Calculated properties

fcc Au, (001) biaxial strain, ε∥ = +1.6%, ε⊥ = 0 by revPBE => calculated VBM–CBM gap 0.00 eV [experiment: unstrained Au (Fm-3m): band gap 0 eV (a metal, no gap)]
SnSiC2 [P63mc] by WC => directional harmonic mean hole mass ⟨1/mh*⟩⁻¹ 0.518 m0
BaIrAgIn2 [I4mm] by DFT (r2SCAN) => lattice parameter a 4.615 Å, unit-cell parameter c 11.91 Å, calculated density 8.731 g/cm3, average nearest-neighbor distance 2.867 Å, shortest Ba–neighbor distance in the first coordination shell 3.503 Å, distance from barium to the furthest atom in its first coordination sphere 3.861 Å
GaAl3O6 [R-3], R-3 order with 12% unlike pairs by revTPSS (remark: doubtful: it includes the strain energy of another functional's geometry) => relative energy E_rel (reference: R3 ordering) 2.036 meV/atom